HSE06 predicts that ordered InBr0.5Cl0.5 (space group Fm-3m) has a calculated band gap of 1.46 eV.

Experiment gives In2O3 (Ia-3) a band gap of 2.8 eV (cubic, direct). HSE06 predicts that bixbyite In2O3 has a calculated band gap of 2.60 eV.

HSE06 predicts that Ni2NbSe6 (space group P-3m1) has a calculated band gap of 0.00 eV.

In experiments on SnB2O3F2 (P31m), the band gap is 5.1 eV (powder, UV-vis reflectance). HSE06 predicts that SnB2O3F2 (space group P31m) has a calculated band gap of 5.80 eV.

HSE06 predicts that CsAcMo2O8 (space group I-4) has a calculated band gap of 4.93 eV.

HSE06 predicts that HK3MoO5 (space group Cc) has a calculated band gap of 5.20 eV.

HSE06 gives GaNaP2S6 (space group P312) a calculated band gap of 2.44 eV.

HSE06 gives AlCdGaTe4 (space group I-4) a calculated band gap of 1.62 eV.

r2SCAN gives cubic MgO6Pb2W a calculated band gap of 2.81 eV.

HSE06 gives BaCaSi (space group Pnma) a calculated band gap of 0.66 eV.

HSE06 predicts that CaCsF7Hf (space group Pbcm) has a calculated band gap of 8.67 eV.

In the lab, GePbS3 (P21/c) shows a band gap of 2.4 eV (monoclinic). HSE06 predicts that GePbS3 (space group P21/c) has a calculated band gap of 2.70 eV.

HSE06 gives KInO2 (space group R-3m) a calculated band gap of 3.67 eV.

HSE06 predicts that LiTe2Y (space group I41/amd) has a calculated band gap of 1.56 eV.

DD-r2SCANH with spin-orbit coupling gives CaIO2Sb (space group Cmmm) a calculated band gap of 3.66 eV.

GW (G0W0 from r2SCAN) gives O3-NaCoO2 (space group R-3m) (start: r²SCAN) a calculated band gap of 2.82 eV.